Simulation summary

| formula | space group | case | theory | remark | result | experiment |
|---|---|---|---|---|---|---|
| germanium selenide (GeSe) | P6₃/mmc | (101̄0) biaxial strain, ε = +1.2% | LDA | - | density of states within about 0.2 eV of the Fermi level 0.254 states/eV per atom; mean Fermi velocity 5.382 10⁵ m/s; energy relative to the unstrained cell 2.224 meV/atom; mean in-plane stress, positive in tension 1.386 GPa | - |
| Sc4CSeS2 | P-1 | -2.4% biaxial strain in the (001) plane | HSE06 | - | density of states within about 0.4 eV of the Fermi level 0.241 states/eV per atom; energy relative to the unstrained cell 14.40 meV/atom; mean in-plane stress, positive in tension -5.843 GPa | - |
| AcAuTeO₆ | P312 | - | rSCAN | doubtful: it includes the strain energy of another functional's geometry | energy of formation -1.6 eV per atom | - |
| AuSi₄Sb₂ | C2/m | - | optB88-vdW | - | density of states within about 0.2 eV of the Fermi level 0.315 states/eV per atom | - |
| Cd₄Sn₃S₂Te₅ | Cm | - | optB88-vdW | - | calculated smallest direct gap 0.848 eV | - |
| calcium hexafluoroplumbate (CaPbF₆) | R3̄ | - | HSE06 | - | calculated smallest direct gap 4.751 eV | - |
| SrCdO₂ | P4/mmm | - | rSCAN | doubtful: it includes the strain energy of another functional's geometry | energy of formation -2.1 eV per atom | - |
| KNiO₆I | P312 | under uniaxial strain of +2.4% in the [0001] direction | mTASK | - | median energy of the optical transitions 4.743 eV | - |
| strontium zinc oxide (SrZnO₂) | R3̄m | +2% biaxial (101̄0) strain at constant perpendicular cell length | GGA-PBEsol | - | calculated smallest direct gap 2.811 eV | SrZnO2 (Pnma): band gap = 3.95 eV (nanostructure, optical absorption edge) |
| Sn₃TaTeSe₇ | Pm | - | rVV10 | - | energy of formation -0.4 eV per atom | - |
| Sc5SiTe4 | I4/m | - | LDA | - | calculated band gap 0.0 eV | - |
| anticotunnite lithium oxide | - | - | HSE06 | - | calculated band gap 7.5 eV | Li2O (Fm-3m): optical gap = 6.6 eV (optical absorption) |